Simulation summary

With r²SCAN+rVV10, we obtain for the (11-20) surface of Pd2BiSb (P-6m2) a surface energy of 1.0 J/m². With r²SCAN+rVV10, we obtain for CuInMgTe₃ (C222, orthorhombic) a volume of 31 Å³ per atom. With hybrid DFT (HSE06), we obtain for In₂O₉Sc₄ (P3̄c1, trigonal) a calculated band gap of 5.4 eV. Calculations on Al₁₅MoO₄₈Y₁₆ (111̄) (P1̄, triclinic) with DFT (r2SCAN) yield a surface energy of 1.6 J/m². With r²SCAN+U ΔSCF, scaled to measurement, we obtain for hexagonal gadolinium sesquioxide an estimated energy of Ce³⁺'s lowest 4f-5d absorption of 2.91 eV. With DFT (r2SCAN), we obtain for Cu₂NaS₂ (202̄1) (P3̄m1, trigonal) a surface energy of 0.4 J/m². With r²SCAN+rVV10, we obtain for the (100) surface of SrCu2Sn2 (C2/m) a surface energy of 1.0 J/m². With DFT (r2SCAN), we obtain for PbSi₇ (210) (P4̄3m, cubic) a surface energy of 1.1 J/m². With r²SCAN+rVV10, we obtain for hexagonal zirconium(II) oxide (P6̄2m, hexagonal) a bulk modulus of 215 GPa. Calculations on Ba₁₂La₇Nb₈O₆₀Ti₈Tm (P3m1, trigonal) with DFT (r2SCAN) yield a density of 6.29 g/cm³ and an energy above competing phases of 46 meV/atom. With DFT (r2SCAN), we obtain for the (100) surface of Ni5(PO4)4 (P-1) a work function of 8.6 eV. With DFT (r2SCAN), we obtain for CdGeRb₂Te₄ (I4̄2m, tetragonal) a calculated band gap of 1.0 eV. With DFT (r2SCAN), we obtain for Cd₈Dy (I4/mmm, tetragonal) a mean energy of a set of vacancies of 0.43 eV. With DFT (r2SCAN), we obtain for famatinite-type Cu₃SbSe₄ an energy of formation of -0.2 eV per atom. As measured, it has a formation enthalpy of -178 kJ/mol, or -0.231 eV per atom (at 298 K, by electromotive force measurements). With evGW0 from r²SCAN, we obtain for Ag2CdSiS4 (Pmn21) a least direct gap by evGW0 of 2.56 eV. Measurements on Ag2CdSiS4 (Pmn21) find a band gap of 2.56 eV (powder, diffuse reflectance). Calculations on Al₈Ga₃InP₁₂ (P1, triclinic) with B3LYP yield a calculated band gap with spin-orbit coupling of 2.95 eV, a density of 2.94 g/cm³ and an energy above competing phases of 8 meV/atom. With r²SCAN+rVV10, we obtain for Ga₇Ir₂Sc (I4/mmm, tetragonal) a shear modulus of 46 GPa and a Young's modulus of 122 GPa. With DFT (r2SCAN), we obtain for Mg₃N₄Pu (P2/c, monoclinic) a density of 6.83 g/cm³, an energy above competing phases of 43 meV/atom and a cohesive energy of 4.48 eV/atom. Calculations on the (100) surface of MgMnGe (P4/nmm) (slab: large) with RPBE yield an adsorption energy of N by RPBE of -0.48 eV. Calculations on Ag₄Se₃Tl (110) (P4/mmm, tetragonal) with DFT (r2SCAN) yield a surface energy of 0.3 J/m². Calculations on Er₇PtS₅ (Cmcm, orthorhombic) with DFT (r2SCAN) yield a bulk modulus of 97 GPa. Calculations on Mg2Hg3Se5 (I-4m2) with DFT (r2SCAN) yield a volume of 28 Å³ per atom. With DFT (r2SCAN), we obtain for RbC₄O₄N₃H₂ (P2₁/c, monoclinic) a bulk modulus of 18 GPa. With band alignment in G0W0 (on r²SCAN's bands), we obtain for gallium sesquitelluride (010) (Cc, monoclinic) an ionisation energy by G0W0 at the most stable face of 5.70 eV and an electron affinity by G0W0 of 4.11 eV. Calculations on Ba₂O₅Ti₂ (P4/mmm, tetragonal) with DFT (r2SCAN) yield a largest atomic moment of 0.32 μB, a magnetisation of 0.00 T, a size of the spin polarisation at Fermi level of 0.00 % and a lead of parallel spins over the best other order of -14 meV per magnetic atom. With DFT (r2SCAN), we obtain for PtRh₂Sn₄ (R3̄m, rhombohedral) a volume of 20 Å³ per atom. Calculations on the (100) surface of Li2TeS3 (P21/c) with r²SCAN+rVV10 yield a surface energy of 0.3 J/m². With DFT (r2SCAN), we obtain for orthorhombic barium metasilicate a net moment of 0.0 μB per atom. Calculations on BiO₃Tm (R3c, rhombohedral) with hybrid DFT (HSE06) (remark: 4f levels left out) yield a calculated least direct gap of 4.47 eV and a calculated band gap with spin-orbit coupling of 3.91 eV. With DFT (r2SCAN), we obtain for the (111) surface of CeTmRu (Pnma) a surface energy of 1.3 J/m². Calculations on interstitial Ni in SnWO4 (Pnna) with the study of a defect (r²SCAN, against HSE06's band edges) yield a defect's formation energy in mid-gap, under the growth that favours it of 0.99 eV and an interstitial's formation energy in mid-gap, from its element of 0.57 eV. Calculations on InLu₂ (112̄4) (P6₃/mmc, hexagonal) with r²SCAN+rVV10 yield a work function of 3.7 eV.